According to PBEsol+D3(BJ), Cs4RbKSb2 (P-6m2) (remark: doubtful: it includes the strain energy of another functional's geometry) has a heat of formation of -0.42 eV per atom.

At the SCC-DFTB+LJ (tight binding) level, C22H32S4 (P-1) (remark: doubtful) shows a hole conductivity effective mass (directional harmonic mean) of 3.279 mₑ.

According to PBEsol, TaTi3Bi2P2 (P3m1) has a C33 of 185.6 GPa, a C44 of 107.5 GPa, a Poisson's ratio (Voigt–Reuss–Hill average) of 0.256, a longitudinal sound velocity v_l (polycrystalline) of 4.887 km/s, a v_t (polycrystal) of 2.799 km/s and an elastic Debye temperature θ_D of 350.5 K.

According to HISS, GaPO4 (I41/a) (at 6 gigapascals) has a mean atomic volume of 10.0 Å³/atom. In the lab, GaPO4 (P3121) at ambient pressure shows a volume of 12.74 Å³/atom (293 K, diffraction).